Q: What does PBEsol give for a two-dimensional (2D) nanosheet of NbMoS4?
A: The work function is 6.0 eV.

Task: estimate the PBEsol result for Sr4AlSbO8 (space group No. 12) (remark: doubtful: it includes the strain energy of another functional's geometry).
Answer: formation energy -2.7 eV/atom

Task: estimate the PET-OMat-S (machine-learned potential) result for Cd2SeTe (space group P3m1) (remark: without LO-TO splitting).
Answer: highest optical phonon frequency at Γ 162 cm⁻¹

Q: What does r²SCAN give for Li2MnN2 (space group P-3m1) (+0.75% uniaxial strain along [1-100])?
A: The magnetic moment per atom is 0.6 μB/atom.

Q: What does r²SCAN give for LaYScAlO6 (space group No. 146) (+2.4% biaxial strain in the (10-10) plane)?
A: The ΔE vs. the undeformed cell is 12.17 meV per atom and the average in-plane stress (σ_xx + σ_yy)/2 (tensile > 0) is 6.877 GPa.

Q: What does optB88-vdW give for NaZn2Al2 (space group No. 139)?
A: The D(E) averaged from about 0.2 eV below to about 0.2 eV above E_F is 0.370 states/eV per atom.

Task: estimate the PBEsol result for SrAl2ZrO6 (space group P4/mmm).
Answer: electron band mass 0.59 mₑ

Task: estimate the PBE result for ZnHgS2 (space group P-4m2) (+0.75% uniaxial strain along [100]).
Answer: ΔE vs. the undeformed cell 0.252 meV per atom and tension-positive uniaxial stress 0.430 GPa

Q: What does WC give for BiGaN2 (space group R-3m)?
A: The D(E) averaged from about 0.2 eV below to about 0.2 eV above E_F is 0.073 states/eV per atom.

Task: estimate the rev-vdW-DF2 result for 1T-TaSe2 (space group No. 164).
Answer: length of lattice vector a 3.469 Å, unit cell dimension c 6.272 Å, crystal density 8.609 g/cc, average nearest-neighbour interatomic distance 2.606 Å, minimum distance from Ta to its nearest neighbors 2.606 Å and longest center-to-vertex distance in the Ta coordination polyhedron 2.606 Å
In experiments on TaSe2 (P-3m1), a = 3.477, c = 6.272 Å (1T) and the density is 8.569 g/cm³ (1T).

Q: What does r²SCAN give for Sr3Nb2O8 (space group No. 166)?
A: The volume per atom is 16 Å³ per atom.

Task: estimate the EAM (force field) result for α-Ta (at 2 GPa).
Answer: volume per atom 18 Å³ per atom
Measurements on Ta (Im-3m) at ambient pressure find a volume of 18.01 Å³/atom (diffraction).

Q: What does PET-OMat-S (machine-learned potential) give for ordered TiSi0.75Ge0.25 (space group No. 47) (-1% biaxial strain in the (010) plane)?
A: The ΔE vs. the undeformed cell is 2.375 meV per atom and the average in-plane stress (σ_xx + σ_yy)/2 (tensile > 0) is -2.534 GPa.

Task: estimate the PBEsol result for α-Co (space group No. 194).
Answer: volume per atom 10 Å³ per atom
Measurements on it find a volume of 11.07 Å³/atom (diffraction).

Q: What does PBEsol give for RhCo (space group P3m1) (remark: without LO-TO splitting)?
A: The highest optical phonon frequency at Γ is 295 cm⁻¹.

Q: What does r²SCAN give for In6NAs5 (space group P3m1)?
A: The volume per atom is 26 Å³ per atom.